Calculated properties

Task: estimate the HSE06 hybrid DFT result for a neutral vacant As site (Va_As) (next to 2 Ga and 2 In) in indium gallium aluminum arsenide (In2GaAl2As5) (space group #119) (50-atom cell).
Answer: calculated widest gap near the Fermi level 1.022 eV, calculated gap between filled and empty levels 0.000 eV, net spin moment of the cell 1 μB and largest spin moment on one atom 0.106 μB

Task: estimate the HISS result for a neutral Cl vacancy in Fr2SiCl6 (space group Fm-3m) (36-atom cell).
Answer: calculated widest gap near the Fermi level 2.912 eV, calculated gap between filled and empty levels 2.124 eV, net spin moment of the cell 1 μB and largest spin moment on one atom 0.291 μB

Task: estimate the HSEsol result for Zn substituting for Be in BeAg2SnSe4 (space group I-42m) (1 in 4).
Answer: calculated widest gap near the Fermi level 0.632 eV and calculated gap between filled and empty levels 0.632 eV

Task: estimate the r2SCAN0 result for h-YInO3.
Answer: calculated widest gap near the Fermi level 4.576 eV and calculated gap between filled and empty levels 4.576 eV
As measured, it has a band gap of 3.8 eV (powder, diffuse reflectance edge).

Q: What does HSE06 hybrid DFT give for O-site S (S_O) in 2H delafossite CuAlO2 (1 in 16)?
A: The calculated widest gap near the Fermi level is 3.414 eV and the calculated gap between filled and empty levels is 3.414 eV.

Task: estimate the DFT (PBEsol) result for I-site Cl (Cl_I) in NaH4O2I (space group #2) (1 in 6).
Answer: calculated widest gap near the Fermi level 3.758 eV and calculated gap between filled and empty levels 3.758 eV

Task: estimate the HSE06 hybrid DFT result for a neutral vacant O site (Va_O) (site 1 of 2) in actinium zinc manganese oxide (Ac2ZnMnO6) (space group #12) (30-atom cell) (remark: doubtful: the moment doesn't fit the electron count, so bands are partly filled on this k-mesh).
Answer: calculated widest gap near the Fermi level 1.840 eV, calculated gap between filled and empty levels 0.000 eV, net spin moment of the cell 10 μB and largest spin moment on one atom 3.298 μB

Task: estimate the HSE06 hybrid DFT result for Cu-site Zn (Zn_Cu) in CuBS2 (space group #122) (25% Zn).
Answer: calculated widest gap near the Fermi level 2.458 eV and calculated gap between filled and empty levels 0.000 eV
As measured, undoped CuBS2 (I-42d) has a band gap of 3.61 eV (powder, UV-Vis diffuse reflectance).